DFT results

With PW91, we obtain for MgCu2-type W2Zr (uniaxial [111] strain of -1.2%) a density of states within about 0.2 eV of the Fermi energy of 0.469 states/eV per atom, a total energy per atom referenced to zero strain of 1.986 meV per atom and an applied uniaxial stress (σ > 0 for tension) of -2.880 GPa.
Calculations on Cd2SeTe (R3m) with HSEsol yield a calculated VBM–CBM gap of 1.0 eV.
With rev-vdW-DF2, we obtain for GaIn3S2Se2 (R3m, No. 160) (biaxially strained by +1.6% in the (0001) plane) a total energy per atom referenced to zero strain of 3.288 meV per atom and an average in-plane stress (tensile positive) of 1.245 GPa.
Calculations on Ga2N4ScY (Cm, No. 8) (external pressure of 3 GPa) with PET-OMAD-S (machine-learned potential) yield a volume of 11 A^3/atom.
Calculations on H2KN (P4_2/ncm, No. 138) with HSEsol yield a calculated lowest direct band-gap energy E_dir of 3.856 eV.
With PBE+U, we obtain for Ga2O9Sb2V2 (Pbam, No. 55) a volume of 14 A^3/atom.
Calculations on CdMgO4Zn2 (Amm2, No. 38) with GGA-PBE yield a polycrystalline transverse sound velocity of 2.439 km/s and a θD from elastic constants of 339.5 K.
With GGA-PBE, we obtain for NbPtS2Se2 (Imm2, No. 44) a volume of 22 A^3/atom.
Calculations on CaMgMo2Se8 (I-4) with GGA-PBEsol yield a formation energy per atom of -0.5 eV/atom.
Calculations on Al3N4Ti (P-43m, No. 215) with PET-MAD-S 1.6 (machine-learned potential) yield a volume of 11 A^3/atom.
Calculations on AgSbSe2 (P3m1, No. 156) with SevenNet-l3i5 (machine-learned potential) yield a formation energy per atom of -0.1 eV/atom. As measured, AgSbSe2 (Fm-3m) has a formation enthalpy of -91 kJ/mol (298 K, EMF).
With GGA-PBE, we obtain for NiV2 (Fm-3m, No. 225) a lowest q = 0 optical phonon frequency ν_opt (minus sign if imaginary) of 215.5 cm^-1.
With GGA-PBEsol, we obtain for Cs2O8Ta2Y (P4/mmm, No. 123) (remark: doubtful) a density of states within about 0.4 eV of the Fermi energy of 0.379 states/eV per atom.
Calculations on MoS2Se2W (P-6m2, No. 187) (uniaxial [1-100] strain of -0.5%) with GGA-PBE yield a calculated lowest direct band-gap energy E_dir of 0.734 eV. As measured, MoS2Se2W (alloy, P63/mmc) has an optical gap of 1.74 eV (nanostructure, UV-Vis absorbance).
Calculations on CrGaGeMn5 (Amm2, No. 38) (+5.4% shear deformation between [001] and [010]) with DFT-LDA (remark: doubtful) yield a density of states within about 0.2 eV of the Fermi energy of 1.264 states/eV per atom, a spin polarisation in the vicinity of the Fermi level of 32.45 % and a largest atomic spin magnetic moment of 1.248 μ_B.
With rev-vdW-DF2, we obtain for MoSe4Ta (P-6m2, No. 187) (biaxially strained by +1.2% in the (0001) plane) a volume of 22 A^3/atom.
With r²SCAN, we obtain for In2N4ScY (R-3m, No. 166) (uniaxial [11-20] strain of -4.5%) (remark: without LO-TO splitting) a highest Γ-point phonon frequency of 624 cm^-1.
Calculations on O6PbSrTi2 (P4mm, No. 99) (uniaxial [110] strain of -1.5%) with PET-OMat-S (machine-learned potential) yield a volume of 13 A^3/atom.
With HSE06@PBE, we obtain for ordered Ga0.875Al0.125Sb (P3m1, No. 156) a calculated lowest direct band-gap energy E_dir of 0.707 eV.
With r²SCAN, we obtain for TaMo5N6 (P3m1) a density of states within about 0.4 eV of the Fermi energy of 0.680 states/eV per atom.
With GGA-PBE, we obtain for C15 Al2Lu a volume of 19 A^3/atom.
With GLLB-SC, we obtain for a sheet of PtS2Se2Sn (+2% in-plane uniaxial strain perpendicular to the shortest lattice vector, other dimensions fixed) an orientationally averaged effective hole mass (harmonic average) of 0.458 m_0.
With EAM (force field), we obtain for FeTi (Pm-3m, No. 221) a volume of 14 A^3/atom. In experiments on FeTi (Pm-3m), the volume is 13.18 Å³/atom (diffraction).
Calculations on Br2CuFTa (Pmmm, No. 47) with AM05+U (remark: doubtful: a missing or small moment may come from starting with too little spin, or none) yield a density of states within about 0.2 eV of the Fermi energy of 0.538 states/eV per atom.
Calculations on ScTaPd2Ga2 (Pmc21) with r²SCAN yield a density of 9.742 g/cm^3, a ⟨dNN⟩ of 2.596 Å, an a of 4.097 Å, a unit cell dimension b of 7.670 Å, a lattice parameter c of 6.272 Å and an average distance from the Pd site to the atoms in its nearest-neighbour shell of 2.766 Å.
Calculations on CdO3Zn2 (Imm2, No. 44) (biaxially strained by -0.75% in the (100) plane) with GGA-PBE yield an a of 3.392 Å, a unit cell dimension b of 10.12 Å, a lattice parameter c of 4.779 Å, a density of 5.896 g/cm^3, a ⟨dNN⟩ of 2.030 Å and a shortest Zn–X distance (X in the first shell) of 1.988 Å.
Calculations on MoN2Ru (P-3m1, No. 164) with MACE-MPA-0 (machine-learned potential) (remark: doubtful: the cells may differ in a second way, such as a distortion that only some of them made, so their differences needn't come from the stated change) yield a formation energy per atom of 0.1 eV/atom.
With GGA-PBE, we obtain for GeN4Sn2 (I-42d, No. 122) (external pressure of 16 GPa) a calculated VBM–CBM gap of 1.4 eV.
With DFT-LDA, we obtain for Co2MoP2Re (Pmn2_1, No. 31) a density of states within about 0.4 eV of the Fermi energy of 0.747 states/eV per atom.
With vdW-DF-C09, we obtain for Pd3Pt5 (I4/mmm) a density of states within about 0.2 eV of the Fermi energy of 1.886 states/eV per atom.
Calculations on LiNa2S3 (Amm2, No. 38) (biaxially strained by +1% in the (001) plane) with GGA-PBEsol yield a calculated VBM–CBM gap of 0.5 eV.
With r²SCAN, we obtain for YSc4AlN6 (Cm) an effective mass of electrons of 0.25 m_0.